DFT results

According to r2SCAN meta-GGA, Ca2Ge (Pnma) has a volume of 27.8 Å³/atom. Measurements on Ca2Ge (P63mc) find a volume of 31.39 Å³/atom (diffraction). According to r2SCAN meta-GGA, Co<sub>3</sub>Ta<sub>3</sub>C (Fd-3m, #227) has a volume of 12.9 Å³/atom. At the r2SCAN+rVV10 level, SrRbBr<sub>3</sub> (Cmcm, #63) shows a volume of 36.0 Å³/atom. According to r2SCAN meta-GGA, Mn<sub>2</sub>LaP<sub>2</sub> (I4/mmm, #139) has a volume of 18.5 Å³/atom. At the r2SCAN+U level, TiPbO<sub>4</sub> (I4<sub>1</sub>md, #109) shows a volume of 12.2 Å³/atom. At the r2SCAN meta-GGA level, NdFeAl₄ (Pmma) (spin-unpolarized) shows a volume of 17.7 Å³/atom. According to r2SCAN meta-GGA, ZnTeO4 (F-43m) has a volume of 26.0 Å³/atom. At the rev-vdW-DF2 level, InBi<sub>3</sub>S<sub>6</sub> (P2<sub>1</sub>/m, #11) shows a volume of 25.6 Å³/atom. According to r2SCAN meta-GGA, Mg<sub>2</sub>TeO<sub>5</sub> (C2/c, #15) has a volume of 11.1 Å³/atom. At the r2SCAN+U level, Cu<sub>2</sub>OF<sub>2</sub> (Fddd, #70) shows a volume of 14.5 Å³/atom. At the r2SCAN meta-GGA level, B2 CdCa shows a volume of 27.8 Å³/atom. At the r2SCAN meta-GGA level, Mg<sub>3</sub>CaSi<sub>4</sub>O<sub>12</sub> (C2, #5) shows a volume of 10.8 Å³/atom.